[r2SCAN+rVV10] α-TeO2 (P41212): net magnetization = 0.00 μ_B/atom
[GGA-PBE] EuAu5 (P6/mmm): net magnetization = 1.17 μ_B/atom [measured: net moment = 1.17 μB/atom (at 2 K, by magnetisation measurements, on a single crystal)]
[r2SCAN+rVV10] TlLuTe2 (R-3m): density ρ = 7.99 g/cm³, energy relative to competing phases = -50 meV atom⁻¹, cohesive energy Ec = 4.14 eV/atom [measured: density = 7.73 g/cm³ (α-NaFeO2 type, X-ray density)]
[r²SCAN] Na5NiO4 (Pmmn): formation energy from the elements = -1.37 eV/atom
[r²SCAN] MnScN2 (I41/amd): density ρ = 5.12 g/cm³, energy relative to competing phases = 88 meV atom⁻¹, cohesive energy Ec = 5.50 eV/atom, DOS at EF = 0.02 per eV per atom
[GGA-PBEsol] Li2CuO2 (C2/m): frontier d-band width = 1.13 eV, maximum hopping amplitude t_max of the frontier d bands = 0.118 eV, dimensionality of the strong-hopping network = 1, on-site energy spread within the frontier d manifold = 0.00 eV
[r²SCAN] Na2BaMnO4F (I4/mcm): density ρ = 4.25 g/cm³, energy relative to competing phases = 10 meV atom⁻¹, cohesive energy Ec = 4.61 eV/atom
[r²SCAN] Cr7B10 (Cmmm): formation energy from the elements = -0.36 eV/atom
[GGA-PBE] Ti2VRh3As3 (I-4m2): net magnetization = 0.11 μ_B/atom
[r2SCAN+rVV10] AgIO4 (I-42m): calculated electronic band gap = 0.40 eV [measured: AgIO4 (I41/a): band gap = 1.69 eV (direct)]
[GGA-PBE] SbAs (Fm-3m): density ρ = 6.53 g/cm³, cohesive energy Ec = 2.77 eV/atom, DOS at EF = 0.37 per eV per atom [measured: SbAs (hexagonal, R-3m): density = 6 g/cm³ (298 K)]
[GGA-PBEsol] EuCuScTe3 (Cmcm): energy to promote an f electron to empty band states (Hubbard-I limit) = 2.0 eV